Computed values

Within GGA-PBE, sodium yttrium oxide (NaYO2) (R-3m, No. 166) is found to have a V/N of 14 Å^3/atom. As measured, NaYO2 (C2/c) has a volume of 13.62 Å³/atom (diffraction).
Ge2Si3C3Sn2 (P3m1, No. 156) ((0001)-plane biaxial strain: +1%) was studied in rev-vdW-DF2, where its length of lattice vector a equals 3.318 Å, its length of lattice vector c equals 17.77 Å, its crystal density equals 4.928 g/cm3, its average nearest-neighbor distance equals 2.090 Å, its shortest Ge–neighbor distance in the first coordination shell equals 2.323 Å and its longest Ge bond length in the first coordination shell equals 2.731 Å.
In3P2As (P3m1, No. 156) was studied in LDA, where its length of lattice vector a equals 4.171 Å, its length of lattice vector c equals 10.22 Å, its crystal density equals 5.189 g/cm3 and its average nearest-neighbor distance equals 2.539 Å.
Within GGA-PBE, a 2D sheet of germanium(II) selenide (GeSe) (in the GeS lattice) is found to have an average nearest-neighbor distance of 2.565 Å, a geometric thickness (center to center of the outermost atoms) of 2.554 Å and a ⟨dNN⟩ (Se site, 3-fold coordination) of 2.567 Å.
WMoS2Te2 (P-6m2, No. 187) was studied in optB88-vdW, where its lowest zone-center optical phonon frequency (negative if imaginary) equals 27.32 1/cm.
Within r2SCAN+rVV10, orthorhombic argentic fluoride ((001)-plane biaxial strain: +2%) is found to have an electronic density of states near the Fermi level (within about 0.4 eV) of 0.472 states/eV per atom.
Within GGA-PBEsol, CrMoN2 (Pmm2, No. 25) (in the WMoN2 lattice) is found to have an average nearest-neighbor distance of 2.169 Å and a ⟨dNN⟩ (Cr site, 6-fold coordination) of 2.167 Å.
Within GGA-PBEsol, HfGeO4 (I41/a) (at 5 GPa) is found to have a me* of 0.74 mₑ.
Within PET-OMat-S (machine-learned potential), TiVO4 (Pc, No. 7) is found to have a shear modulus (VRH average) of 96.96 GPa and an E_Hill of 244.9 GPa.
caesium lead bromide (CsPbBr3) (I4/mcm, No. 140) was studied in GGA-PBEsol, where its enthalpy of formation equals -1.4 eV atom⁻¹.
Within GGA-PBEsol, NaLaHf2O6 (I-42m, No. 121) (-1% [001] uniaxial strain) is found to have a V/N of 13 Å^3/atom.
LaLuF6 (P2/m, No. 10) was studied in HSE06, where its theoretical smallest valence-to-conduction band gap at the same k-point equals 9.189 eV.
MgGeO2 (P4/nmm, No. 129) was studied in GGA-PBE, where its me* equals 0.43 mₑ.
SnSi2O6 (C222) was studied in HSE06@PBE, where its theoretical smallest valence-to-conduction band gap at the same k-point equals 4.987 eV.
Within r²SCAN, MnNbAs2 (P-3m1, No. 164) (+2% (0001) biaxial strain, out-of-plane dimension fixed) is found to have an electronic density of states near the Fermi level (within about 0.2 eV) of 0.652 states/eV per atom, a Fermi-surface average of vF of 3.368 10⁵ m/s, a spin polarization around the Fermi energy of -39.05 % and a maximum local spin moment of 3.370 μB.
Within PBE+D3, SrAuSi3 (I4mm, No. 107) is found to have a lowest zone-center optical phonon frequency (negative if imaginary) of 103.8 1/cm.